Q: What does WC give for L10 CuAu(110) (t_film = 4.0 Å)?
A: The density of states within about 0.2 eV of the Fermi energy is 0.341 states/eV per atom.

Q: What does PBE give for ordered Cd0.5Zn0.5Se0.5Te0.5(11-20) [R3m, #160] (t_film = 4.4 Å)?
A: The mean nearest-neighbour (NN) spacing is 2.509 Å, the geometric slab thickness excluding atomic radii is 2.660 Å and the shortest nearest-neighbor distance is 2.425 Å.

Q: What does PBEsol give for a neutral Te antisite on the S site in Pb3SnSSe2Te [Pmmm, #47] (cell size N_atoms = 32) (remark: doubtful: the k-points may have missed a band edge, or a crossing of bands)?
A: The theoretical occupied-unoccupied gap is 0.072 eV.

Task: estimate the PBE0@PBE result for Se substituting for S in IrSbS [Pmn21] (1 in 8).
Answer: theoretical width of the largest electronic gap close to EF 1.812 eV and theoretical occupied-unoccupied gap 1.812 eV

Q: What does AM05 give for MgZnO2 [R3m] (remark: doubtful: it includes the strain energy of another functional's geometry)?
A: The formation energy is -2.0 eV per atom.

Q: What does HSE06 give for a sheet of BiSb3Te6 (remark: doubtful: the run may have ended in a false, metastable or unconverged electronic or spin state)?
A: The electron affinity χ is 4.2 eV.

Task: estimate the PBE result for ε-tantalum nitride [P-62m, #189].
Answer: formation energy -1.2 eV per atom
Measurements on TaN (phase not stated) find a formation enthalpy of -252.3 kJ/mol, or -1.307 eV/atom (298 K).

Q: What does PBE give for ordered Li2Se0.5S0.5 [P4/mmm, #123]?
A: The mass density is 2.297 g cm⁻³, the mean nearest-neighbour (NN) spacing is 2.515 Å, the average distance from S to its 8 nearest neighbors is 2.506 Å and the average distance from Se to its 8 nearest neighbors is 2.565 Å.

Task: estimate the r²SCAN result for MgZnSi2P4 [P21].
Answer: direction-averaged hole mass mh (harmonic mean) 0.411 m0

Task: estimate the PBE result for a Sr atom occupying a Ba lattice site in ordered BaHf0.5Zr0.5O3 [P4/mmm, #123] (1 out of 8).
Answer: unit-cell parameter a 4.209 Å, lattice constant c 8.421 Å, mean dopant-site bond length (CN = 12) 2.951 Å and volume change per atom -0.492 %

Q: What does PBE give for a neutral In antisite on the P site in ordered Al0.25In0.75P [P-43m, #215] (cell size N_atoms = 32)?
A: The avg. 1NN radial relaxation around the defect (+ outward, − inward) is 0.182 Å and the maximum atomic displacement in the host lattice is 0.310 Å.

Q: What does PBE give for a neutral missing In atom in spinel zinc indate [Fd-3m, #227] (28-atom cell, chemical potentials of the pure elements)?
A: The formation energy is 7.7 eV.

Q: What does r2SCAN+D3(BJ) give for a neutral missing Se atom (site 2 of 3) in MoNbSe3Te [P3m1, #156] (cell size N_atoms = 24) (remark: doubtful: a reported test of magnetic order or of stability may not show what is said of it)?
A: The avg. 1NN radial relaxation around the defect (+ outward, − inward) is 0.216 Å and the maximum atomic displacement in the host lattice is 0.294 Å.

Task: estimate the PBEsol result for InGaO3 [Cm].
Answer: formation energy -1.7 eV per atom

Q: What does optB86b-vdW give for C15 W2Hf?
A: The density of states within about 0.4 eV of the Fermi energy is 0.451 states/eV per atom.

Q: What does r²SCAN give for a neutral Al antisite on the In site in Al2InSc3Sb6 [P4mm, #99] (cell size N_atoms = 48)?
A: The density of states within about 0.4 eV of the Fermi energy is 0.382 states/eV per atom.

Q: What does PBEsol give for a neutral Cu vacancy in AlCu [P4/mmm] (under +1.5% of biaxial strain in the (001) plane, 32-atom cell)?
A: The avg. 1NN radial relaxation around the defect (+ outward, − inward) is -0.046 Å and the maximum atomic displacement in the host lattice is 0.135 Å.

Q: What does LDA (VWN) give for an ultrathin sheet of 2H-tin disulfide (1 ML)?
A: The theoretical smallest direct gap is 1.657 eV.
In the lab, bulk SnS2 (P-3m1) shows a smallest direct gap of 2.88 eV (optical measurement).

Task: estimate the rev-vdW-DF2 result for fcc silver.
Answer: D(EF) 0.263 states/eV per atom and avg. Fermi velocity vF 14.35 10⁵ m/s

Task: estimate the PET-OMat-S (machine-learned potential) result for ZnRu2Si [P4/mmm, #123].
Answer: atomic volume 13 Å3/atom

Task: estimate the PBEsol result for RuIn8P6As3 [Cm, #8] (widely separated impurity pair).
Answer: unit-cell parameter a 15.36 Å, b 12.49 Å, lattice constant c 9.880 Å and closest separation of the Ru atom pair 6.565 Å

Task: estimate the PBEsol result for a (10-10) film of CdTe (about 12 Å thick).
Answer: unit-cell parameter a 4.592 Å, b 7.530 Å, mean nearest-neighbour (NN) spacing 2.769 Å and separation of the outermost nuclei along the surface normal 9.799 Å

Task: estimate the PBEsol result for In substituting for Zn in Zn4SeS3 [P-43m] (1 in 16).
Answer: theoretical width of the largest electronic gap close to EF 1.253 eV and theoretical occupied-unoccupied gap 0.000 eV

Q: What does PBE give for the (110) surface of RhPt [P4/mmm] (7.7 Å film) (remark: doubtful: it includes the strain energy of another functional's geometry)?
A: The specific surface energy is 2.1 J/m^2.

Task: estimate the PBE0@PBE result for a sheet of WMoS4 [Cm] (2 layers) (remark: doubtful).
Answer: electron affinity χ 3.5 eV

Q: What does LDA give for an ultrathin sheet of chromium silicon telluride [R-3, #148] (1 ML) (remark: doubtful: it includes the strain energy of another functional's geometry)?
A: The formation energy is -0.1 eV per atom.

Q: What does B3LYP give for GeSb2Te4 [R3m] (remark: doubtful)?
A: The theoretical width of the largest electronic gap close to EF is 0.829 eV and the theoretical occupied-unoccupied gap is 0.829 eV.

Task: estimate the PBE result for ordered In0.25Al0.75P0.5As0.5 [Pm, #6] (+2.4% equibiaxial strain in (001) ∥ hexagonal {0001}).
Answer: unit-cell parameter a 6.968 Å, b 4.143 Å and lattice constant c 7.171 Å

Task: estimate the PBEsol result for NiAs-type nickel bismuthide [P6_3/mmc, #194].
Answer: density of states within about 0.4 eV of the Fermi energy 0.629 states/eV per atom

Task: estimate the PBEsol result for a neutral missing Se atom (site 3 of 3) in a sheet of Ga6TeSe5 (36-atom cell, chemical potentials of the pure elements).
Answer: formation energy 2.9 eV

Task: estimate the LDA result for an ultrathin sheet of portlandite (CaH2O2) (1 ML).
Answer: electron affinity χ 0.6 eV

Task: estimate the r²SCAN result for Bi substituting for Ge in Si2CGe [P-4m2] (25% Bi).
Answer: density of states within about 0.4 eV of the Fermi energy 0.213 states/eV per atom